A sheet of MoSe2 was studied in PBEsol, where its electron affinity equals 3.8 eV. La2BiInO6 (P-6m2) was studied in RPBE, where its electron effective mass equals 0.70 electron masses. Within PBE+U, KFeZn3F9 (P-6c2) is found to have a lattice constant a of 7.187 Å and a lattice constant c of 11.43 Å. In2ScAlO6 (P-6m2) was studied in PBEsol (remark: doubtful), where its hole mass (harmonic mean over directions) equals 2.449 m_e. Within PBE+U, Gd3Cu4Ga4 (Cm) is found to have a largest spin moment on one atom of 6.980 μB. Within PET-MAD-S 1.6 (machine-learned potential), ordered Al0.25Ga0.75Bi (P-43m) is found to have a volume of 32 Å³ per atom. Within PBEsol, HfTiVN3 (P-3m1) (P-3m1 ordering, 33% unlike pairs) is found to have a formation energy of -1.7 eV per atom. Hf3CoRu2B3 (Amm2) ((100) biaxial strain, ε = +2%) was studied in PBEsol, where its volume equals 13 Å³ per atom. Ca3CTe (Pm-3m) (-2.25% uniaxial deformation along [001]) was studied in TPSS, where its energy relative to the unstrained cell equals 3.954 meV/atom and its uniaxial stress, positive in tension equals -2.274 GPa. Within r²SCAN+D3(BJ), ordered W0.25Mo0.75S1.5Se0.5 (Pmm2) is found to have a volume of 19 Å³ per atom. WMoTe4 (P-6m2) was studied in PBE0@PBE, where its theoretical band gap equals 1.8 eV. Within PBE+D3(BJ), Bi5Sb3Se12 (Pm) is found to have a volume of 27 Å³ per atom. ordered Ge0.75Si0.25 (P-3m1) was studied in PET-OMAD-S (machine-learned potential), where its lowest optical phonon at the zone centre (negative if imaginary) equals 51.48 cm⁻¹. Na2NiO2 (I4/mmm) was studied in PBE, where its volume equals 20 Å³ per atom. In experiments on Na2NiO2 (Cmc21), the volume is 11.84 Å³/atom (diffraction). MoReS4 (P-6m2) was studied in PBEsol+D3(BJ)-ATM, where its formation energy equals -0.8 eV per atom. Ba4SbNbS8 (C2/m) (+1.2% uniaxial strain along [010]) was studied in PBE (remark: doubtful: the k-mesh, or the interpolation on it, may be too coarse), where its mean distance to the nearest neighbour equals 2.682 Å, its shortest distance from Ba to its first shell of neighbours equals 3.005 Å and its longest distance from Ba to its first shell of neighbours equals 3.713 Å. Within HSE06@PBE, ordered ZnGe0.5Si0.5N2 (Pc) is found to have a theoretical band gap of 3.9 eV. L12 Pt3Ag (Pm-3m) (+1.5% biaxial strain in the (110) plane) was studied in LDA, where its density of states within about 0.2 eV of the Fermi level equals 0.874 states/eV per atom, its energy relative to the unstrained cell equals 7.758 meV/atom and its mean in-plane stress, positive in tension equals 5.608 GPa. Within r²SCAN, GeSi11 (Cm) (-2.4% biaxial strain in the (001) plane) is found to have a longest distance from Si to its first shell of neighbours of 2.375 Å and a strain normal to the (001) plane of 1.495 %. Within PBEsol, Na3LiGe4 (Pnma) is found to have a formation energy of -0.2 eV per atom. CdCo6Ge6 (P6/mmm) was studied in MACE-MPA-0 (machine-learned potential), where its elastic constant C44 equals 34.58 GPa, its Poisson's ratio (Hill average) equals 0.336, its longitudinal speed of sound in a polycrystal equals 5.247 km/s, its transverse speed of sound in a polycrystal equals 2.608 km/s and its elastic Debye temperature equals 366.5 K. A sheet of ordered Zr0.5Hf0.5Se1.5Te0.5 was studied in PBE (remark: doubtful), where its work function equals 4.9 eV. Within PET-OMat-S (machine-learned potential), β-NiZn (Pm-3m) is found to have a formation energy of -0.2 eV per atom. NaBiTi2O6 (P4mm) was studied in PBE, where its lattice constant a equals 5.365 Å, its lattice constant c equals 4.629 Å, its density equals 5.279 g/cm³ and its mean distance to the nearest neighbour equals 1.959 Å. Measurements on Na0.5Bi0.5TiO3 (alloy, rhombohedral perovskite, R3c) find a density of 6.01 g/cm³ (ceramic, X-ray density, powder XRD Rietveld). ordered Ga0.5Al1.5O3 (Cm) (+3.6% [100]/[010] shear strain) was studied in PBEsol, where its electron effective mass equals 0.36 electron masses. rutile TiO2 (P42/mnm) (+1.2% uniaxial strain along [001]) was studied in PBE, where its volume equals 11 Å³ per atom. When unstrained TiO2 (P42/mnm) is measured, the volume is 10.39 Å³/atom (diffraction). Within HSE06@PBE, CuAu-ordered GaP0.5As0.5 is found to have a theoretical smallest direct gap of 1.585 eV. In experiments on GaP0.5As0.5 (alloy, F-43m), the smallest direct gap is 2.04 eV (polycrystal, 1e+17 carriers per cm³, 300 K, electroreflectance). Within PBEsol, Ga3As2Sb (Imm2) ((001)-plane biaxial strain: +1.5%, cell clamped out of plane) (remark: doubtful) is found to have an energy relative to the unstrained cell of 4.275 meV/atom. Hg2TeS (R-3m) (on the lattice of Ga2TeS) was studied in PBE, where its density of states within about 0.2 eV of the Fermi level equals 0.489 states/eV per atom and its mean Fermi velocity equals 6.789 10⁵ m/s. Within optB88-vdW, WTaSSe3 (P3m1) is found to have a theoretical band gap of 0.0 eV. Te-I (at 0.5 GPa) was studied in PBE+D3(BJ), where its change in volume equals -1.392 %. Within LDA, Y2Sc5N7 (R-3m) ((0001) biaxial strain, ε = +1%) is found to have a lattice constant a of 3.249 Å, a lattice constant c of 54.89 Å, a density of 4.969 g/cm³, a mean distance to the nearest neighbour of 2.273 Å, a shortest distance from Y to its first shell of neighbours of 2.356 Å and a longest distance from Y to its first shell of neighbours of 2.356 Å.